First-principles data

crystal, space group, system, functional, remark, result, experiment
HfCr3C2N2, C2/m, -, PBEsol, -, formation energy -0.44 eV/atom, -
TaAs2, C2/m, -, r2SCAN, -, shortest distance from As to its first shell of neighbours 2.431 Å; longest distance from As to its first shell of neighbours 2.878 Å, -
V5Pd, C2/m, "-2.25% biaxial strain in the (001) plane, other dimensions held", optPBE-vdW, -, calculated band gap 0.00 eV, -
PbCd2HgSe4, Aem2, -, r2SCAN, -, hole mass (harmonic mean over directions) 0.845 m_e; energy relative to the I-42m order 0.584 meV/atom, -
Pb2SnTi3O9, P4/mmm, under 4 GPa, mBJ, -, hole mass (harmonic mean over directions) 0.579 m_e, -
PbCa3S4, Cmmm, -, PET-OMat-S (machine-learned potential), without LO-TO splitting, highest zone-center phonon frequency 256 cm-1, -
monoclinic benzene (C6H6), -, -, r²SCAN+D3(BJ), doubtful: two programs disagree under rVV10, volume 9.2 Å³/atom, "volume 8.37 Å³/atom (120 K, diffraction)"
rocksalt YN, Fm-3m, -0.75% [001] uniaxial strain, DD-RSH-CAM, -, calculated smallest direct gap 1.524 eV, "unstrained YN (Fm-3m): smallest direct gap 1.45 eV (powder, optical absorption edge)"
ordered SnS0.75Se0.25, Amm2, -, LMBJ, -, calculated band gap 0.57 eV, "SnS0.75Se0.25 (alloy, orthorhombic, Pnma): smallest direct gap 1.2 eV (film, UV-Vis transmission)"
Sr2Mg2SiGe, P21/m, -, r²SCAN+SOC, -, density of states within about 0.4 eV of the Fermi level 0.081 states/eV per atom, -
Ti7Te, Fm-3m, -, rSCAN, -, density of states within about 0.2 eV of the Fermi level 1.283 states/eV per atom, -
Ti5Mo6Cu, Immm, -, BEEF-vdW, -, calculated band gap 0.00 eV, -